r2SCAN meta-GGA run on Tl2Sn (I4/mmm) finished: cell volume per atom = 29.6 Å³/atom
r2SCAN meta-GGA run on Br4ClNa5 (R-3m) finished: E_f = -1.86 eV per atom
r2SCAN meta-GGA run on Pd3Pt3Ti2 (P6_3/mmc) finished: cell volume per atom = 14.9 Å³/atom
r2SCAN meta-GGA run on AsPtRb (P2_13) finished: E_f = -0.61 eV per atom
HSE06+D3 run on YMgCBr (P-3m1) finished: calculated energy band gap = 2.64 eV
DFT (PBE) run on MgSr2 (I4/mmm) finished: net spin moment = 0.00 μ_B/atom
r2SCAN meta-GGA run on C3Li2N6Th (P3_112) finished: net spin moment = 0.00 μ_B/atom
the Bethe-Salpeter equation (on r2SCAN's bands, from G0W0's gap) run on GeO2 (P-31m), gap: G0W0 finished: calculated first bright exciton energy (based on the G0W0 gap) = 6.01 eV
r2SCAN+rVV10 run on Li2O13Si6 (Aem2) finished: net spin moment = 0.00 μ_B/atom
G₀W₀@r2SCAN run on Cs3O2PS2 (Pnma), gap: G0W0 finished: calculated minimum direct G0W0 band gap without excitonic effects = 5.63 eV
r2SCAN meta-GGA run on IO12Re3Sr2 (P-1), spin polarization neglected finished: density ρ = 4.83 g/cm³, cohesion energy = 5.59 eV per atom
HSE06 hybrid DFT run on Cs2Li2O4Ti (P-1) finished: static dielectric constant κ = 10.5
r2SCAN meta-GGA run on BHf3N (R-3m) finished: N(E_F) = 0.64 per eV per atom
r2SCAN, for the best-conducting or the mean polarisation run on AlC4Ta5 (R-3m) finished: lowest plasmon resonance energy (max-conductivity or avg. polarization) = 23.54 eV
r2SCAN, for the best-conducting or the mean polarisation run on S7Y5 (C2/m) finished: lowest plasmon resonance energy (max-conductivity or avg. polarization) = 1.23 eV
r2SCAN, of the electrons alone, at long wavelengths run on GeLi2O3 (Cmc2_1) finished: optical refractive index = 1.691, refractive index anisotropy (Δn) = 0.035; vs lab value: refractive index 1.73 (orthorhombic, at 589 nm)
r2SCAN meta-GGA run on LiO2Ru (Pnnm) (remark: the magnetic order is undecided) finished: site magnetic moment (max.) = 0.15 μB, magnetization = 0.08 T, abs((N_↑ − N_↓)/(N_↑ + N_↓)) at E_F = 7 %, energy by which FM order is favored over the best competing order = 0.0 meV per magnetic atom
HSE06 hybrid DFT run on CsCuLa2Se4 (Cmcm) finished: calculated energy band gap = 1.82 eV
r2SCAN meta-GGA run on HfSn2 (P6_222) finished: cell volume per atom = 22.3 Å³/atom
the Bethe-Salpeter equation (on r2SCAN's bands) run on CsNa2NbSe4 (I-42m) finished: total oscillator strength per unit volume of the lowest-energy bright exciton = 0.50 per nm³, exciton singlet–triplet splitting = 152.9 meV, oscillator strength f of the lowest-energy bright exciton, maximized over light polarization = 1.5 per nm³, Bethe-Salpeter binding energy E_b of the first singlet exciton = 0.893 eV, energy of the first bright exciton relative to the lowest singlet exciton = 232 meV, splitting between the lowest singlet and the first non-dark singlet = 0.000 meV
r2SCAN+rVV10 run on Br6Cs2GeSn (Amm2) finished: E_f = -1.29 eV per atom
r2SCAN+rVV10 run on CrVO4-type O4PTl finished: cell volume per atom = 12.9 Å³/atom; vs lab value: volume 12.73 Å³/atom (diffraction)
r2SCAN meta-GGA run on L10 CuAu (P4/mmm) finished: density ρ = 14.82 g/cm³, ΔE vs. competing phases = -5 meV/atom, N(E_F) = 0.29 per eV per atom; vs lab value: CuAu (tetra-auricupride, P4/mmm): density 15.03 g/cm³
r2SCAN meta-GGA run on ClITl2 (Fm-3m) finished: electronic contribution to the dielectric constant = 5.86
DD-r2SCANH run on O3-NaO2Sc finished: calculated energy band gap = 7.26 eV
r2SCAN meta-GGA run on B2NaO6Ta (P-31c) finished: density ρ = 4.81 g/cm³, ΔE vs. competing phases = 28 meV/atom, cohesion energy = 6.57 eV per atom
r2SCAN meta-GGA run on CsNaTiO3 (Cmcm) finished: E_f = -2.64 eV per atom
r2SCAN meta-GGA run on CaZnGeO4 (I-4) finished: calculated energy band gap = 3.41 eV
HSE06 hybrid DFT run on Br2PdPtSe (Imm2) finished: calculated direct gap E_g^dir = 1.89 eV
HSE06 hybrid DFT run on HoMnO3 (Pnma) (remark: 4f levels left out) finished: calculated energy band gap = 2.69 eV; vs lab value: HoMnO3 (P63cm): optical gap 1.35 eV (powder, absorption edge)
isotropic Eliashberg theory in r2SCAN run on Sn2Y (Cmcm) finished: isotropic Eliashberg T_c = 0.3 K
r2SCAN meta-GGA run on LiMgBO3 (P63/m) finished: cell volume per atom = 9.2 Å³/atom